Task: estimate the PBE0 result for MgSiF6 (Fm-3m).
Answer: calculated electronic band gap 10.75 eV

Task: estimate the HSE result for Fe₂RbSeS₂ (No. 63).
Answer: calculated electronic band gap 2.24 eV

Task: estimate the HSE result for RbAl2AsO6 (P-31m).
Answer: calculated electronic band gap 5.88 eV

Q: What does HSE give for Au₂Rb₂P₂Se₆ (No. 12)?
A: The calculated electronic band gap is 1.86 eV.
Experiment gives Au2Rb2P2Se6 (C2/m) a band gap of 1.95 eV (powder, 295 K, diffuse reflectance absorption edge).

Task: estimate the DFT-LDA result for the titanium indium lead nitride Ti₆InPbN (No. 99).
Answer: calculated electronic band gap 0.00 eV

Task: estimate the r²SCAN result for Ca2LuF7 (C2/c).
Answer: calculated electronic band gap 7.78 eV

Q: What does HSE give for the mercury rhenium chloride HgReCl₆ (No. 146)?
A: The calculated electronic band gap is 2.53 eV.

Task: estimate the r2SCAN+rVV10 result for Pt3BrCl5 (Cm).
Answer: calculated electronic band gap 0.96 eV

Task: estimate the an optimally tuned hybrid result for H₃₀Si₁₄C₆O₂₅ (No. 150).
Answer: calculated electronic band gap 10.57 eV

Q: What does HSE give for Cs3ZnP2H (Cm)?
A: The calculated electronic band gap is 1.86 eV.

Task: estimate the HSE result for magnesium telluromolybdate (MgMoTeO₆) (No. 18).
Answer: calculated electronic band gap 4.19 eV

Q: What does HSE give for Ca2BiF7 (Imm2)?
A: The calculated electronic band gap is 6.85 eV.

Q: What does DD-r2SCANH with spin-orbit coupling give for LiBr3 (C2/m)?
A: The calculated electronic band gap is 2.78 eV.

Q: What does r²SCAN give for Co₄Pd₃Pt intermetallic (No. 166)?
A: The calculated electronic band gap is 0.00 eV.

Q: What does r2SCAN+rVV10 give for the cesium gallium tin telluride CsGaSnTe₄ (No. 23)?
A: The calculated electronic band gap is 0.97 eV.

Task: estimate the HSE result for SbPoCl (No. 186).
Answer: calculated electronic band gap 0.78 eV

Q: What does r²SCAN give for Tb₈CoGa₃ intermetallic (No. 186) (remark: 4f levels left out)?
A: The calculated electronic band gap is 0.08 eV.

Task: estimate the HSE result for RbAu3S2 (P-3m1).
Answer: calculated electronic band gap 2.60 eV

Task: estimate the HSE result for the cadmium tin selenide Cd₂SnSe₄ (No. 82).
Answer: calculated electronic band gap 1.66 eV

Task: estimate the r2SCAN+rVV10 result for TiLiP₂S₆ (No. 149).
Answer: calculated electronic band gap 0.67 eV

Task: estimate the HSE result for cuprous chloride-IV.
Answer: calculated electronic band gap 2.18 eV
Experiment gives CuCl (phase not stated) a band gap of 3.43 eV (4.2 K).

Q: What does DD-r2SCANH with spin-orbit coupling give for strontium metaphosphate (SrP₂O₆) (No. 7)?
A: The calculated electronic band gap is 9.55 eV.
When SrP2O6 (amorphous) is measured, the optical gap is 6.8 eV (metaphosphate glass, thin sample, edge at 180 nm, VUV transmission edge).

Task: estimate the HSE result for NaPS₃ (No. 9).
Answer: calculated electronic band gap 3.66 eV

Q: What does r2SCAN+U give for the manganese indium chromium oxide MnIn₄Cr₃O₁₄ (No. 148)?
A: The calculated electronic band gap is 0.62 eV.